DFT results

## orthorhombic OSc2Zr (space group Cmmm)
r²SCAN results
shear modulus G: 58.3 GPa
elastic modulus: 144 GPa
Poisson ratio: 0.24
density: 4.58 g/cm³
bulk modulus: 91.4 GPa
elastic anisotropy (universal index): 0.15

## monoclinic AsO5PdSr (space group C2/c)
r²SCAN results
energy above hull (E_hull): 71 meV/atom
cohesive energy per atom: 4.53 eV atom⁻¹
density: 5.13 g/cm³

## Cs2BaI4 (space group C2/m)
r2SCAN+rVV10 results
effective mass of electrons along the crystallographic b axis: 0.42 mₑ
electron effective mass at 8° from the a axis: 0.53 mₑ
electron effective mass in a direction tilted 8 degrees from the perpendicular to the ab plane: 2.9 mₑ

## monoclinic C4H2N5O6Rb (space group Pc)
r2SCAN+rVV10 results
average volume per atom: 11.7 Å³ per atom
lab value: volume = 12.11 Å³/atom (170 K, diffraction)

## Rh2SnGe (space group P21/c)
r²SCAN results
electric field gradient (EFG) Vzz at tin nuclei: 9.74 ×10²¹ V/m²
asymmetry parameter of the electric field gradient at Sn: 0.94
electric field gradient (EFG) Vzz at germanium nuclei: -6.62 ×10²¹ V/m²
asymmetry parameter of the electric field gradient at Ge: 0.80
Ge quadrupolar coupling magnitude: 31.4 MHz
highest pure quadrupole resonance frequency of germanium: 4.95 MHz

## La2RuPt3Ga4 (space group P-4m2)
r²SCAN results
CIELAB lightness: 79
redness (a*): -3
b* (CIELAB color): 3
metric chroma C*ab: 4

## tetragonal La2P3Pt4 (space group I-4m2)
r²SCAN results
formation energy per atom: -1.27 eV atom⁻¹

## orthorhombic NbSe2Te6W3 (space group Pmm2)
r2SCAN+rVV10 results
number of electrons in occupied 5p states per Te atom: 4.1
EF-referenced center of mass of the occupied Te 5p partial DOS: -2.96 eV
number of electrons in occupied 4p states per Se atom: 4.3
EF-referenced center of mass of the occupied Se 4p partial DOS: -3.40 eV

## C12H12CdO6 (space group C2221)
r2SCAN+rVV10 results
electron density-of-states effective mass: 4.5 mₑ
Nc at room temperature: 2.4e+20 per cm³
energy offset of the second conduction band from the first: 0.00 eV
effective mass of a hole (m*h): 3.4 mₑ
mh* (DOS): 8.1 mₑ
valence-band effective DOS at room temperature: 5.8e+20 per cm³

## triclinic GeMnPt3 (space group P-1)
r²SCAN results
electric field gradient (EFG) Vzz at manganese nuclei: -3.18 ×10²¹ V/m²
asymmetry parameter of the electric field gradient at Mn: 0.95
Mn quadrupolar coupling magnitude: 25.4 MHz
highest pure quadrupole resonance frequency of manganese: 6.77 MHz
electric field gradient (EFG) Vzz at germanium nuclei: 7.18 ×10²¹ V/m²
asymmetry parameter of the electric field gradient at Ge: 0.07

## HfTi3Rh2 (space group P4mm)
r²SCAN results
resistivity–mean free path product along the worst axis: 21.6 ×10⁻¹⁶ Ω m²

## monoclinic AgAlLa4 (space group P21/m)
r²SCAN results
resistivity–mean free path product along the worst axis: 27.6 ×10⁻¹⁶ Ω m²

## Mg2In8Bi (space group P4/mmm)
r²SCAN results
Fermi-level DOS including spin-orbit effects: 0.40 per eV per atom

## monoclinic C10H19N2O4P (space group P21)
r2SCAN+rVV10 results
effective mass of electrons along the crystallographic b axis: 10 mₑ

## SrLaRu2Si2 (space group P4mm)
r²SCAN results
dNN(Ru–Si): 2.41 Å
dNN(La–Ru): 3.05 Å
dNN(Sr–Ru): 3.22 Å

## monoclinic BaLa4Se5 (space group C2/m)
r2SCAN+rVV10 results
average interband ε₂ between 800 and 2500 nm: 7.8